Simulation summary

Crystal	Space group	Case	Method	Remark	Result	experimental value
ZnRhTi	P-3m1	-	DFT (PBEsol)	-	room-temperature resistivity 43.3 μΩ·cm	-
Al₃NiTa₂	R-3m	-	DFT-LDA	-	average volume per atom 14.2 Å3/atom	-
Pb₂HgMgP₄	I-4	-	DFT (PBEsol)	-	ΔE_f 0.06 eV per atom	-
GaIn₂AsSb₂	P3m1	-	r2SCAN meta-GGA	-	average volume per atom 30.8 Å3/atom	-
Al₃AgMn₂	P4/mmm	-	DFT (PBEsol)	-	near-Fermi-level density of states (DOS, window half-width ≈ 0.4 eV) 0.498 states/eV per atom; near-E_F spin polarization -31.67 %; max. Γ phonon freq. (computed cell) 366.9 1/cm; maximum local spin moment 2.123 Bohr magnetons	-
SiC	Imm2	at 15 GPa	PET-MAD-S 1.6 (machine-learned potential)	without LO-TO splitting	highest optical phonon frequency at Γ 991 1/cm	SiC (3-layer polytype, F-43m) at ambient pressure: highest zone-centre phonon 795 cm⁻¹ (Raman)
SnSi₃	P-4m2	-3% uniaxial strain along [100]	HSE06 hybrid DFT	-	calculated bandgap 0.41 eV	-
YLa₃As₄	Cmmm	-	MACE-MPA-0 (machine-learned potential)	-	Voigt–Reuss–Hill shear modulus 43.59 GPa; aggregate Young's modulus Y (VRH) 106.6 GPa; isotropic Poisson ratio (VRH) 0.223; polycrystalline P-wave velocity 4.568 km s⁻¹; transverse sound velocity v_t of the polycrystalline aggregate 2.728 km s⁻¹; Θ_D (elastic) 294.1 K	-